We ran WC on rock-salt TaC in Fm-3m and found that its elastic tensor component C44 is 179.6 GPa, its Voigt-Reuss-Hill Poisson ratio ν_VRH is 0.231, its longitudinal sound velocity vl (polycrystalline) is 6.625 km s⁻¹, its polycrystalline shear wave velocity is 3.919 km s⁻¹ and its Debye temperature ΘD from the average sound velocity is 581.0 K. In the lab, it shows a C44 of 190 GPa (B1, single crystal, neutron data), a Poisson's ratio of 0.24 (experiment of Brown et al. 1966) and a Debye temperature of 573 K (from elastic constants, per gram-atom of alloy).
We ran PET-OMat-S (machine-learned potential) on rhombohedral Mg1 Mn3 Na2 O8 in #166 and found that its elastic tensor component C44 is 34.92 GPa, its Voigt-Reuss-Hill Poisson ratio ν_VRH is 0.312, its longitudinal sound velocity vl (polycrystalline) is 6.795 km s⁻¹, its polycrystalline shear wave velocity is 3.548 km s⁻¹ and its Debye temperature ΘD from the average sound velocity is 525.0 K.
When cubic C4 Si1 Ti3 in #215 is calculated with PET-OMat-S (machine-learned potential), the arithmetic mean of the Voigt and Reuss shear moduli is 45.42 GPa, the VRH-averaged elastic modulus E is 124.7 GPa, the elastic tensor component C11 is 205.6 GPa, the elastic tensor component C12 is 141.2 GPa and the elastic tensor component C44 is 57.17 GPa.
We ran AM05 on monoclinic Ga1 In3 Sb4 in #8 and found that its theoretical band gap is 0.00 eV.
When cubic tellurium in #221 is calculated with DFT-LDA, the average volume per atom is 31.4 Å³/atom. Experimentally, Te (P3121) has a volume of 33.99 Å³/atom (diffraction).
We ran r²SCAN+rVV10 on GaBNP in P-6m2 (-1% biaxial strain in the (0001) plane) and found that its theoretical Eg^dir is 1.017 eV.
When rhombohedral Bi1 Li2 Nb1 O6 in #146 is calculated with GGA-PBEsol, the lattice parameter a is 5.346 angstrom, the lattice constant c is 14.29 angstrom, the mass density is 5.800 g/cm³, the average nearest-neighbor distance ⟨dNN⟩ is 2.015 angstrom, the shortest Bi–neighbor distance in the first coordination shell is 2.071 angstrom and the maximum distance from Bi to its first-shell neighbors is 2.197 angstrom.
When monoclinic scandium orthoaluminate in #8 is calculated with optB88-vdW, the theoretical Eg^dir is 3.081 eV.
When tetragonal Ca1 O6 Sr1 Ti2 in #123 is calculated with GGA-PBEsol, the theoretical Eg^dir is 2.125 eV.
We ran SevenNet-0 (machine-learned potential) on InAgSn2O6 in I-42m (remark: without LO-TO splitting) and found that its highest optical phonon frequency at Γ is 753 1/cm.
When rhombohedral Ge3 N8 Si3 in #146 (under biaxial strain of +1% in the (0001) plane, other dimensions fixed) is calculated with GGA-PBE (remark: doubtful), the hole effective mass mh* harmonically averaged over directions is 1.447 m_e and the strain energy Es is 3.482 meV/atom.
We ran GGA-PBEsol on PbSi4C5 in I-4 and found that its hole effective mass mh* harmonically averaged over directions is 0.485 m_e.
We ran GGA-PBEsol on hexagonal Cr1 Nb1 Si1 in #189 and found that its average volume per atom is 13.7 Å³/atom.
When hexagonal C2 Si1 Ti1 in #186 (under biaxial strain of +1% in the (0001) plane) is calculated with GGA-PBE, the theoretical band gap is 1.05 eV.
When wurtzite cadmium monoxide is calculated with PBE+SOC (remark: without LO-TO splitting), the highest optical phonon frequency at Γ is 430 1/cm. In the lab, CdO (rocksalt, Fm-3m) shows a highest zone-centre phonon of 262 cm⁻¹ (infrared measurements).
When trigonal As2 Ga2 In1 Sb1 in #156 is calculated with GGA-PBE, the K0 is 50 GPa.
When D022 TiAl3 in I4/mmm (at 3 GPa) is calculated with GGA-PBEsol, the ρ0λ within the basal plane is 13.88 10⁻¹⁶ Ω m² and the ρ0λ along c is 14.85 10⁻¹⁶ Ω m².
We ran GGA-PBEsol on rhombohedral Ag1 Lu1 S2 in #166 and found that its K0 is 80 GPa.
We ran GGA-PBE on orthorhombic Hf1 O8 Si2 Sn1 in #44 (remark: doubtful: it includes the strain energy of another functional's geometry) and found that its formation energy is -2.52 eV per atom.
When a sheet of Sc2SeTe2 is calculated with BLYP, the CBM depth below vacuum is 4.66 eV.
When Al2GaP2As in Imm2 is calculated with GGA-PBE, the formation energy is -0.52 eV per atom.
We ran PBE+U on monoclinic Ca1 F6 Li1 Mn1 in #9 and found that its highest spin moment of any atom is 3.820 μ_B.
When rhombohedral Co8 Nb2 Ta1 Ti1 in #160 is calculated with MACE-MPA-0 (machine-learned potential), the arithmetic mean of the Voigt and Reuss shear moduli is 72.34 GPa, the VRH-averaged elastic modulus E is 195.7 GPa, the elastic tensor component C11 is 321.3 GPa, the elastic tensor component C12 is 172.9 GPa, the elastic tensor component C13 is 167.4 GPa and the elastic tensor component C33 is 333.5 GPa.
When orthorhombic tin monocarbide in #51 is calculated with r²SCAN, the theoretical band gap is 0.00 eV.